DFT results

We ran r2SCAN on F1 O1 Pu1 [P4/nmm] and found that its largest atomic spin magnetic moment is 4.404 Bohr magnetons. When Ba2 Co1 Cu2 O2 Se2 [I4/mmm] is calculated with HSE06, the largest atomic spin magnetic moment is 2.620 Bohr magnetons. When a (11-20)-oriented surface of Ba1 Nb1 O6 Rh1 [P312] (7.9 Å thick film) is calculated with r2SCAN, the largest atomic spin magnetic moment is 0.371 Bohr magnetons. We ran HSE06 on Co1 O1 [P6_3mc] (remark: not the ground state) and found that its largest atomic spin magnetic moment is 2.487 Bohr magnetons. Measurements on Co1 O1 (Fm-3m) find an ordered moment of 3.864 μB (for Co, 100 K, neutron powder diffraction). When Fe1 La2 Li1 O6 [R-3] is calculated with BLYP (remark: not the ground state), the largest atomic spin magnetic moment is 2.342 Bohr magnetons. When the (010) surface of Rb2TiF5 [Immm] (15.8 Å film) is calculated with HSEsol, the largest atomic spin magnetic moment is 0.783 Bohr magnetons. When wolframite-type NiMoO4 is calculated with r2SCAN50, the largest atomic spin magnetic moment is 1.803 Bohr magnetons. When NiMoO4 (C2/m) is measured, the ordered moment is 1.45 μB (for Ni, 1.5 K, neutron powder diffraction). When a (110)-oriented surface of O4 Ru1 Ta1 [I4_1md] (9.6 Å thick film) is calculated with HSE06, the largest atomic spin magnetic moment is 0.702 Bohr magnetons. When Al1 Cr1 [Fd-3m] is calculated with PBEsol, the largest atomic spin magnetic moment is 1.297 Bohr magnetons. We ran PBEsol on B2 Ba2 Co1 O6 [C2/m] (remark: not the ground state) and found that its largest atomic spin magnetic moment is 2.548 Bohr magnetons. When a (10-10)-oriented surface of Ag1 Mn1 Se2 [P-3m1] (9.8 Å thick film) is calculated with HSE06, the largest atomic spin magnetic moment is 4.481 Bohr magnetons. When a (001)-oriented surface of rock-salt GdBi (15.7 Å thick film) is calculated with r2SCAN, the largest atomic spin magnetic moment is 6.805 Bohr magnetons. We ran TASK on spinel Ni2GeO4 and found that its largest atomic spin magnetic moment is 1.719 Bohr magnetons. Experiment gives Ni2GeO4 (Fd-3m) an ordered moment of 2.2 μB (cubic, for Ni, 4.2 K). We ran PBEsol on a Ta_Sc center (site 1 of 2) in cubic Sc2O3 (1/16 substitution) and found that its largest atomic spin magnetic moment is 0.573 Bohr magnetons. When the (100) surface of RaCrS2 [P4/nmm] (9.2 Å film) is calculated with HSE06, the largest atomic spin magnetic moment is 3.578 Bohr magnetons. When H2V2O5 [C2/m] is calculated with MS0, the largest atomic spin magnetic moment is 1.025 Bohr magnetons. We ran WC on Ag2 Mn1 S4 Si1 [I-42m] and found that its largest atomic spin magnetic moment is 4.154 Bohr magnetons. When Fe substituting for Zn in Sc4ZnN3 [P63/mmc] (25% Fe) is calculated with HSE06, the largest atomic spin magnetic moment is 3.363 Bohr magnetons. When Ca3RhFeO6 [R-3c] is calculated with PBEsol, the largest atomic spin magnetic moment is 3.764 Bohr magnetons. We ran PBEsol+SOC on MgLa3Ce3Sn [P-4m2] and found that its largest atomic spin magnetic moment is 0.715 Bohr magnetons and its magnitude of the largest atomic orbital magnetic moment is 0.380 Bohr magnetons. We ran HSE12s on a (11-20)-oriented surface of Co1 Pd1 [P-6m2] (6.6 Å thick film) and found that its largest atomic spin magnetic moment is 2.645 Bohr magnetons. We ran GAM on CoP2O7 [C2] and found that its largest atomic spin magnetic moment is 3.096 Bohr magnetons. We ran r2SCAN on an As_Cu center in 3R-LaCuO2 (1/8 substitution) (remark: doubtful: differences from other cells or methods may come from unequal k-meshes, smearings or other settings) and found that its largest atomic spin magnetic moment is 0.444 Bohr magnetons. When CuSiO3 [Pmma] is calculated with r2SCAN (remark: not the ground state), the largest atomic spin magnetic moment is 0.695 Bohr magnetons. When a (100)-oriented surface of Fe1 O4 S1 [Pmn2_1] (5.9 Å thick film) is calculated with r2SCAN (remark: not the ground state; doubtful: the result may have an error that comes from the set-up or the analysis), the largest atomic spin magnetic moment is 3.476 Bohr magnetons. We ran HSE06 on a (010)-oriented surface of Ag2 Cr2 S6 Sb1 [C2/m] (16.1 Å thick film) and found that its largest atomic spin magnetic moment is 2.897 Bohr magnetons. We ran BEEF-vdW on Ni1 O6 Ra1 Sr1 W1 [F-43m] (remark: not the ground state) and found that its largest atomic spin magnetic moment is 1.609 Bohr magnetons. When TiV2MoO6 [R3] is calculated with N12, the largest atomic spin magnetic moment is 1.511 Bohr magnetons. We ran optPBE-vdW on Sc7NiCl12 [R-3] and found that its largest atomic spin magnetic moment is 0.504 Bohr magnetons. We ran BEEF-vdW on angelellite (Fe4As2O11) [P-1] (remark: not the ground state) and found that its largest atomic spin magnetic moment is 3.999 Bohr magnetons. When Fe4As2O11 (P-1) is measured, the ordered moment is 4.37 μB (for Fe, neutron powder diffraction). We ran WC on Cs1 F4 Fe1 [Pbcm] (remark: not the ground state) and found that its largest atomic spin magnetic moment is 4.141 Bohr magnetons. We ran HSE06 on Nb substituting for Si in β-cristobalite SiO2 [I-42d] (1 in 16) (remark: doubtful: two programs disagree under PBEsol) and found that its largest atomic spin magnetic moment is 0.534 Bohr magnetons.